Computed values

W3GeSi5 (Fmm2), neutral V_Si (next to 3 Ge, 2 Si and 5 W), 27 atoms per supercell, pure elements as reference
functional: GGA-PBE
energy of formation: 2.0 eV

PdSn4 (Ccce)
functional: GGA-PBEsol
D_calc: 8.195 g/cm3
average nearest-neighbor distance: 2.778 Å
lattice parameter along the a axis: 6.428 Å
unit cell dimension b: 11.43 Å
lattice parameter c: 6.410 Å
average nearest-neighbor distance around Pd (CN = 8): 2.787 Å
experiment: a = 6.442, b = 11.445, c = 6.389 Å (diffraction, on the paper's own axes)

CuIn2O4 (Fd-3m), neutral Cu vacancy, 28-atom cell
functional: DFT-LDA
remark: doubtful: the run may have ended in a false, metastable or unconverged electronic or spin state
DOS within ~0.4 eV of EF: 0.760 states/eV per atom
total spin magnetic moment of the cell: 0.001 μB
highest spin magnetic moment among all atomic sites: 0.001 μB

Ag2PdO2 (Immm), (010) face, 11.4 Å thick film
functional: r2SCAN meta-GGA
surface energy: 0.9 J/m^2

LiAg (I41/amd), (001) surface, 4.5 Å film
functional: GGA-PBE
surface energy: 0.7 J/m^2

Ti2HgSn (Pmmm), (110) surface, 4.8 Å film
functional: GGA-PBEsol
surface energy: 1.2 J/m^2

Ta2NbN3 (P-62m), Bi_Nb, substitution level 1/6
functional: GGA-PBE
remark: doubtful: it includes the strain energy of another functional's geometry
substitution energy: 7.7 eV

AuSn4, (001)-oriented slab, thickness ~10 Å, Sb replacing the outermost Sn atoms
functional: optB88-vdW
workfunction: 4.5 eV